At the rigid-ion Morse (force field) level, Ba3SrSn2O8 (Amm2) shows a volume per atom of 16.0 Å3/atom.

At the DFT (PBE) level, rhombohedral ordered Al₀.₅In₀.₅P₀.₅As₀.₅ (R3m) (-0.8% equibiaxial strain in (112̄0)) shows an ε⊥ (normal to the (112̄0) plane) of 0.518 %.

At the DFT (PBE) level, hexagonal CaNi₆As₄ (P6̄m2) shows a ΔHf of -0.42 eV/atom.

According to mBJ, orthorhombic LAO (Imma) has a theoretical energy gap of 4.38 eV. Experimentally, LaAlO3 (perovskite) has a band gap of 5.6 eV (d-state bandgap).

According to DFT (PBE), cubic TiWCo₄ (F4̄3m) has a ΔHf of -0.11 eV/atom.

According to PBE+U, monoclinic V₃O₅F (Pc) has a unit-cell edge length a of 4.574 Å, a unit-cell edge length b of 4.574 Å, a unit-cell parameter c of 10.30 Å and a ∠(a, c) of the conventional cell of 116.1 degrees.

According to SevenNet-0 (machine-learned potential), HfCo2PdSi4 (Pm) has a bulk elastic modulus of 145 GPa.

According to GW (G₀W₀@PBE), stishovite (silicon dioxide) (external pressure of 9 GPa) has a theoretical energy gap of 8.34 eV. When SiO2 (P42/mnm) at ambient pressure is measured, the optical gap is 8.75 eV (single crystal, 290 K, optical absorption threshold).

According to DFT (r2SCAN), Cd3Cu4O7 (Imm2) has a ρ_calc of 7.166 g/cm3, an average nearest-neighbor distance ⟨dNN⟩ of 2.013 Å, a unit-cell edge length a of 3.736 Å, a unit-cell edge length b of 26.72 Å, a unit-cell parameter c of 3.266 Å and an average nearest-neighbor distance at the 4-coordinate Cu site of 1.949 Å.

According to AM05, cubic TaWMoRu (F4̄3m) (+3% equibiaxial strain in (001)) has a near-Fermi-level density of states (DOS, window half-width ≈ 0.2 eV) of 0.822 states/eV per atom, a mean magnitude of the group velocity on the Fermi surface of 3.618 10⁵ m/s, an energy difference ΔE with respect to the unstrained lattice of 41.16 meV atom⁻¹ and a half-trace of the in-plane stress tensor (compression negative) of 13.85 GPa.

According to DFT (PBE), tetragonal ordered HfSn₀.₅Si₀.₅O₄ (I4̄m2) has a volume per atom of 12.3 Å3/atom.

According to DFT (PBE), orthorhombic FeZnSn₈ (C222) has a net magnetization of 0.08 μB/atom.

According to DFT (PBEsol), 4H-SiC (P63mc) (-0.5% biaxial strain in the (10-10) plane) has a static dielectric constant of 10.6. In experiments on unstrained SiC (4H, P63mc), the static permittivity is 9.66 (300 K).

At the DFT (LDA) level, monoclinic Ge₂Bi₂Te₅ (Cm) (under uniaxial strain of +0.75% in the [100] direction) shows a theoretical energy gap of 0.17 eV.

At the r²SCAN+D4 level, ThAu (Cmcm) (+1.5% biaxial strain in the (001) plane) shows a theoretical energy gap of 0.00 eV.

According to AM05, cubic Ru₂FePb (Fm3̄m) has a mean magnitude of the group velocity on the Fermi surface of 3.555 10⁵ m/s, a GH of 78.11 GPa, a polycrystalline Young's modulus (Hill) of 208.3 GPa, an elastic constant C11 of 288.8 GPa, an elastic constant C12 of 168.0 GPa and an elastic constant C44 of 92.80 GPa.